r2SCAN+D3(BJ)-ATM run on BiAsO4 (I41/a), -1.5% biaxial strain in the (110) plane (remark: without LO-TO splitting) finished: top zone-centre optical mode = 822 1/cm
Stillinger-Weber (force field) run on Cd2ZnS2Te (I-4m2) finished: volume per atom = 25.6 Å^3/atom
DD-RSH-CAM run on F3Pb (Fm-3m), using the SnF3 cell parameters finished: calculated lowest direct bandgap = 4.887 eV
SevenNet-l3i5 (machine-learned potential) run on Al4InRhY (P4/mmm) finished: elastic stiffness coefficient c44 = 42.79 GPa, isotropic Poisson ratio (VRH) = 0.319, longitudinal wave velocity of the polycrystalline aggregate = 5.332 km s⁻¹, S-wave velocity of the polycrystalline material = 2.746 km s⁻¹, Debye temperature ΘD from the average sound velocity = 342.4 K
PET-OMAD-S (machine-learned potential) run on Al3Ga2InN6 (Cm) finished: ΔHf = -0.94 eV/atom
PBEsol run on HgMgTe2 (P3m1) finished: lowest Γ-point phonon frequency excluding acoustic modes (imaginary reported as negative) = 25.61 1/cm, lattice thermal conductivity (κxx + κyy + κzz)/3 at 300 K = 2.014 W/(m·K), phonon thermal conductivity perpendicular to the c-axis at 300 K = 2.166 W/(m·K), c-axis component of the lattice thermal conductivity tensor at 300 K = 1.710 W/(m·K), average κL at 300 K (isotopically pure) = 2.027 W/(m·K)
SevenNet-0 (machine-learned potential) run on Nb2CuCS2 (P3m1), at 10 GPa finished: lowest Γ-point phonon frequency excluding acoustic modes (imaginary reported as negative) = 83.30 1/cm
r2SCAN+D3(BJ) run on H2PdRb2 (I4/mmm) finished: volume per atom = 22.8 Å^3/atom
r2SCAN+D3(BJ) run on At6GaIn (C2) finished: mean separation ⟨d⟩ between indium and its 6 closest neighbors = 3.019 Å, mean separation ⟨d⟩ between gallium and its 6 closest neighbors = 2.905 Å
HSE06 run on Hf2ZrS4Te2 (P3m1) finished: N(E) within ~0.2 eV of EF = 0.128 states/eV per atom
PET-OMAD-S (machine-learned potential) run on Hf4PtZn (Cmmm) finished: volume per atom = 19.0 Å^3/atom
rMS-RPBEl run on Ni2W (P6/mmm) finished: ΔHf = -0.04 eV/atom
PBEsol run on AgMnO2 (C2/m), +1% (100) biaxial strain (remark: not the ground state) finished: net spin moment = 0.98 μB/atom
WC run on TaVGa2 (Amm2) finished: N(E) within ~0.2 eV of EF = 0.354 states/eV per atom, mean magnitude of the group velocity on the Fermi surface = 3.486 10⁵ m/s
r²SCAN run on TlHCl2 (R-3m) finished: CBM effective mass = 0.62 m₀
TASK run on Mg5ZnO6 (P-6m2) finished: median energy of optical transitions = 13.13 eV
r²SCAN run on BaCa2LaPt (P4/mmm) finished: volume per atom = 39.0 Å^3/atom
r²SCAN run on Au2GeSe3 (Imm2) finished: density ρ = 7.689 g/cm³, average nearest-neighbor distance = 2.459 Å, lattice parameter along the a axis = 4.259 Å, lattice parameter b = 12.12 Å, c = 5.885 Å, Au-site bond length averaged over the 4 nearest neighbours = 2.600 Å
LDA run on ClFRb (I4/mmm) finished: ΔHf = -2.06 eV/atom
LDA run on C2SiTi (P-4m2), -1% strain applied along the [110] axis finished: strain energy Es = 0.315 meV atom⁻¹, σ (uniaxial, tension positive) = -0.722 GPa
MACE-MPA-0 (machine-learned potential) run on CuLa3Se7Sn (P6_3), +2.4% (0001) biaxial strain finished: strain energy Es = 6.120 meV atom⁻¹, average in-plane stress (σxx + σyy)/2 (tensile > 0) = 1.592 GPa
PET-OMAD-S+D3(BJ) (machine-learned potential) run on AsRhZr (F-43m) finished: K0 = 181 GPa
PBEsol run on AuBa2ClO2 (R-3m), -1% (11-20) biaxial strain finished: strain energy Es = 0.993 meV atom⁻¹, average in-plane stress (σxx + σyy)/2 (tensile > 0) = -0.634 GPa
r²SCAN run on MgGeTeO6 (P312) finished: density ρ = 5.471 g/cm³, average nearest-neighbor distance = 1.929 Å, lattice parameter along the a axis = 4.969 Å, c = 4.550 Å, Mg-site bond length averaged over the 6 nearest neighbours = 2.159 Å
HSE06 run on Hf3O8Sn (P2) (remark: doubtful: it includes the strain energy of another functional's geometry) finished: ΔHf = -3.12 eV/atom
RPA@r2SCAN run on AlSiCN (P3m1) finished: ΔHf = -0.94 eV/atom
rVV10 run on As2Sn2Te5 (P-3m1), -1% (0001) biaxial strain finished: calculated lowest direct bandgap = 0.220 eV
HSE06 run on Ni5Sb (Cmmm) finished: lowest Γ-point phonon frequency excluding acoustic modes (imaginary reported as negative) = 138.5 1/cm
PET-MAD-S 1.6 (machine-learned potential) run on GaAl3As3Sb (P3m1), -2.4% biaxial strain in the (0001) plane finished: strain energy Es = 12.88 meV atom⁻¹, average in-plane stress (σxx + σyy)/2 (tensile > 0) = -3.622 GPa
r²SCAN run on Ca3OSi (Imma) finished: calculated VBM–CBM gap = 0.29 eV; vs experimental value: band gap = 0.87 eV (powder, diffuse reflectance)
MACE-MPA-0 (machine-learned potential) run on PSc2Se (P4/mmm) finished: ΔHf = -1.61 eV/atom
vdW-DF3-opt1 run on SnReS4 (R3m) finished: ΔHf = -0.29 eV/atom